Calculations on B2 thallium monobromide with r2SCAN+rVV10 yield a lowest zone-centre optical mode frequency of 45 cm⁻¹, a highest Γ-point phonon frequency including LO–TO splitting of 114 cm⁻¹ and a mean infrared-active phonon frequency of 45 cm⁻¹. With at 1064 nm, r2SCAN carried to HSE06's gap by Miller's rule, we obtain for dilithium metasilicate (Cmc2₁) (wavelength: 1064) a d_eff (1064 nm, best phase-matching direction) of 0.10 pm/V, a d_eff²/n³ for phase-matched SHG at 1064 nm of 0.00 pm²/V², a d_powder(1064 nm) of 0.24 pm/V and a largest second-harmonic d coefficient for all-parallel polarisations at a fundamental wavelength of 1064 nm of 0.55 pm/V. Calculations on α-V2O5 (Pmmn) with DD-r2SCANH yield a DD-r²SCANH direct–fundamental gap difference Eg,dir − Eg of 0.35 eV. Calculations on MnVTe₂ (R-3m) (transition: Néel) with PBE+U linear response, Monte Carlo yield an antiferromagnetic ordering temperature T_N from linear-response exchange parameters of 126 K. In experiments on Mn0.5V0.5Te (alloy, NiAs type, P63/mmc), the Néel temperature is 205 K (neutron diffraction). With r2SCAN, we obtain for CaPdSn (Pnma) a theoretical density of 6.48 g cm⁻³, an energy above the lowest-energy combination of other phases of -42 meV/atom, an atomization energy per atom of 3.99 eV atom⁻¹ and an electronic density of states at the Fermi level N(EF) of 0.37 per eV per atom. With HSE06, of the electrons alone, at long wavelengths, we obtain for Hg₂Te₃O₈ (C2/c) a double refraction of 0.182 and a refractive index of 1.919. With r2SCAN, we obtain for ordered Ba₀.₅Sr₀.₅In₂P₂ (P-3m1) a hole effective mass in the heaviest direction of 0.51 m0, an energy separation between the highest and second-highest valence bands at the VBM k-point of 1.15 eV, a minimum energy separation to the next conduction band for states near the CBM of 0.38 eV and a minimum VB1–VB2 splitting over states near the VBM of 1.01 eV. With r2SCAN, we obtain for Rh2CdH2 (I4/mmm) an atomic volume of 10.2 Å3/atom. With r2SCAN, we obtain for Hg2SCN (C2/m) a high-frequency dielectric constant of 8.94. With HSE06+D3, we obtain for lanthanum(III) iodide (Cmcm) a calculated energy band gap of 2.42 eV. When it is measured, the band gap is 3.3 eV. With r2SCAN, we obtain for Li₂NiP₂ (Immm) a calculated energy band gap of 0.00 eV. Calculations on nickel monohydride (P6₃/mmc) with r2SCAN yield an atomic volume of 6.2 Å3/atom. Calculations on Ba2AcAu3Si3 (P-6m2) with r2SCAN+rVV10 yield an atomic volume of 26.2 Å3/atom. Calculations on lead(II) titanate (Cmcm) with r2SCAN+rVV10 (remark: without LO-TO splitting) yield a highest Γ-point phonon frequency of 721 cm⁻¹. As measured, PbTiO3 (tetragonal, P4mm) has a highest zone-centre phonon of 794 cm⁻¹ (single crystal, A1(LO3) mode, Raman). Calculations on β-salt of tartar (C2/c) with r2SCAN yield an atomic volume of 15.5 Å3/atom. In the lab, K2CO3 (P21/c) shows a volume of 15.66 Å³/atom (diffraction). With r2SCAN, we obtain for BaZnOTe (R3m) a r2SCAN electronic dielectric constant of 5.52.